First-principles data

orthorhombic WNbO4 (Cmmm, No. 65), +4.5% equibiaxial strain in (001) | DFT-PBEsol | density of electronic states g(E) within roughly 0.2 eV on either side of the Fermi level 0.486 states/eV per atom | strain energy per atom 75.51 meV atom⁻¹ | average of the two in-plane principal stresses (tension taken as positive) 22.46 GPa
monoclinic Sr2ZrRuO6 (C2/m, No. 12), +3% axial strain in the [100] direction | DFT-PBEsol | density of electronic states g(E) within roughly 0.2 eV on either side of the Fermi level 0.279 states/eV per atom | degree of spin polarisation around EF -95.12 % | largest atomic spin magnetic moment 1.340 μB
orthorhombic SnBi (Cmce, No. 64) | RPBE | density of electronic states g(E) within roughly 0.2 eV on either side of the Fermi level 0.566 states/eV per atom
hexagonal MoP (P-6m2, No. 187), -0.8% axial strain in the [0001] direction | DFT (LDA) | density of electronic states g(E) within roughly 0.2 eV on either side of the Fermi level 0.387 states/eV per atom | mean Fermi speed 6.282 10⁵ m/s | strain energy per atom 1.240 meV atom⁻¹ | tension-positive uniaxial stress -3.433 GPa
tetragonal RuNiAl2 (P4/mmm, No. 123), shear strain of +1.5% between the [100] and [001] directions | TPSS | density of electronic states g(E) within roughly 0.2 eV on either side of the Fermi level 0.344 states/eV per atom | mean Fermi speed 5.354 10⁵ m/s
orthorhombic WMo (Cmmm, No. 65), +1.6% [001] uniaxial strain, lateral dimensions fixed | DFT-PBE | density of electronic states g(E) within roughly 0.2 eV on either side of the Fermi level 0.555 states/eV per atom | mean Fermi speed 7.516 10⁵ m/s | tension-positive uniaxial stress 6.791 GPa
α′-Ag3In (Pm-3m, No. 221) | revPBE+D3(BJ) | density of electronic states g(E) within roughly 0.2 eV on either side of the Fermi level 0.282 states/eV per atom | mean Fermi speed 12.74 10⁵ m/s
hexagonal ReO3 (P6322, No. 182), +3% equibiaxial strain in (0001) | RPBE | density of electronic states g(E) within roughly 0.2 eV on either side of the Fermi level 0.242 states/eV per atom | strain energy per atom 18.36 meV atom⁻¹ | average of the two in-plane principal stresses (tension taken as positive) 8.418 GPa
orthorhombic Se (Pmma, No. 51) | PBE+D3(BJ) (remark: doubtful: it relaxed to a cell whose proportions differ from the given one's by over 8%) | density of electronic states g(E) within roughly 0.2 eV on either side of the Fermi level 0.462 states/eV per atom | mean Fermi speed 12.83 10⁵ m/s
hexagonal LiAlPBr (P63mc, No. 186), same cell size and shape as LiAlPCl | DFT-PBE | density of electronic states g(E) within roughly 0.2 eV on either side of the Fermi level 0.228 states/eV per atom
tetragonal TiSi (P4/nmm, No. 129) | WC | density of electronic states g(E) within roughly 0.2 eV on either side of the Fermi level 1.036 states/eV per atom
MgSiAs2 (R-3m), +1% biaxial strain in the (0001) plane | DFT-PBE | density of electronic states g(E) within roughly 0.2 eV on either side of the Fermi level 0.456 states/eV per atom | mean Fermi speed 6.031 10⁵ m/s | average of the two in-plane principal stresses (tension taken as positive) 1.446 GPa
EuCdZnP2 (P3m1) | DFT (LDA) (remark: doubtful) | density of electronic states g(E) within roughly 0.2 eV on either side of the Fermi level 0.029 states/eV per atom | degree of spin polarisation around EF 89.03 %
rhombohedral FeNiC2O6 (R-3, No. 148) | DFT-PBE (remark: not the ground state) | density of electronic states g(E) within roughly 0.2 eV on either side of the Fermi level 0.464 states/eV per atom | degree of spin polarisation around EF -100 % | largest atomic spin magnetic moment 3.702 μB
trigonal Ge2Al2Te5 (P-3m1, No. 164) | DFT-r2SCAN (remark: doubtful) | density of electronic states g(E) within roughly 0.2 eV on either side of the Fermi level 0.104 states/eV per atom
hcp Os | DFT (LDA) | density of electronic states g(E) within roughly 0.2 eV on either side of the Fermi level 0.578 states/eV per atom | mean Fermi speed 8.177 10⁵ m/s
CsCl-type NiAl | DFT-PBE | density of electronic states g(E) within roughly 0.2 eV on either side of the Fermi level 0.425 states/eV per atom | mean Fermi speed 7.260 10⁵ m/s
monoclinic AgInCuSn (Pm, No. 6) | DFT-PBE | density of electronic states g(E) within roughly 0.2 eV on either side of the Fermi level 0.348 states/eV per atom
trigonal VSi4C5 (P3m1, No. 156) | DFT-PBEsol | density of electronic states g(E) within roughly 0.2 eV on either side of the Fermi level 0.258 states/eV per atom | degree of spin polarisation around EF -11.78 % | largest atomic spin magnetic moment 0.408 μB
L12 YTl3 | DFT-r2SCAN (remark: doubtful) | density of electronic states g(E) within roughly 0.2 eV on either side of the Fermi level 0.482 states/eV per atom
beta′-ZnAg | DFT-PBEsol | density of electronic states g(E) within roughly 0.2 eV on either side of the Fermi level 0.240 states/eV per atom | mean Fermi speed 14.12 10⁵ m/s | modulus of rigidity (Hill average) 28.44 GPa | VRH-averaged elastic modulus E 78.94 GPa | c11 125.9 GPa | c12 113.2 GPa; vs measured: C11 101.9 GPa (ultrasonic pulse-echo data of Matsuo 1980)
monoclinic SnSi4C2Ge3 (Cm, No. 8), +2% biaxial strain parallel to (001), zero out-of-plane strain | DFT-r2SCAN | density of electronic states g(E) within roughly 0.2 eV on either side of the Fermi level 0.033 states/eV per atom | strain energy per atom 10.85 meV atom⁻¹ | average of the two in-plane principal stresses (tension taken as positive) 4.753 GPa
rhombohedral Bi2RuFeO6 (R3, No. 146), +3% biaxial strain parallel to (0001), zero out-of-plane strain | DFT-PBEsol | density of electronic states g(E) within roughly 0.2 eV on either side of the Fermi level 0.718 states/eV per atom | largest atomic spin magnetic moment 3.647 μB | average of the two in-plane principal stresses (tension taken as positive) 10.23 GPa
orthorhombic Ti2NbTaSi4 (Pmmm, No. 47) | WC | density of electronic states g(E) within roughly 0.2 eV on either side of the Fermi level 0.536 states/eV per atom
SnNbO3 (Pm-3m) | DFT-PBE | density of electronic states g(E) within roughly 0.2 eV on either side of the Fermi level 0.407 states/eV per atom
MgMnGe (P4/nmm), -2.25% uniaxial strain along [001], other dimensions held | WC | density of electronic states g(E) within roughly 0.2 eV on either side of the Fermi level 0.572 states/eV per atom | degree of spin polarisation around EF -21.73 % | largest atomic spin magnetic moment 2.042 μB; vs measured: unstrained MgMnGe (P4/nmm): ordered moment 2.9 μB (powder, for Mn, 2 K, neutron diffraction)
hexagonal HfTiN2 (P-6m2, No. 187) | rSCAN | density of electronic states g(E) within roughly 0.2 eV on either side of the Fermi level 0.270 states/eV per atom | mean Fermi speed 4.108 10⁵ m/s
hexagonal AuCuSn2 (P-6m2, No. 187), -0.8% equibiaxial strain in (0001) | DFT-PBE | density of electronic states g(E) within roughly 0.2 eV on either side of the Fermi level 0.359 states/eV per atom | strain energy per atom 1.194 meV atom⁻¹ | average of the two in-plane principal stresses (tension taken as positive) -1.077 GPa
tetragonal Pb3C2Ge (I-4m2, No. 119) | revPBE | density of electronic states g(E) within roughly 0.2 eV on either side of the Fermi level 0.249 states/eV per atom
CoPtGeSi (P21), -1.2% uniaxial strain along [100] | DFT-PBE | density of electronic states g(E) within roughly 0.2 eV on either side of the Fermi level 0.526 states/eV per atom | strain energy per atom 0.599 meV atom⁻¹ | tension-positive uniaxial stress -1.183 GPa
Bi2RuAlO6 (Fm-3m), at 6 GPa | DFT-PBEsol | density of electronic states g(E) within roughly 0.2 eV on either side of the Fermi level 0.426 states/eV per atom | degree of spin polarisation around EF -15.11 %
L12 ScGa3 | AM05 | density of electronic states g(E) within roughly 0.2 eV on either side of the Fermi level 0.432 states/eV per atom | modulus of rigidity (Hill average) 46.95 GPa | VRH-averaged elastic modulus E 118.6 GPa | c11 149.9 GPa | c12 50.06 GPa | c44 45.06 GPa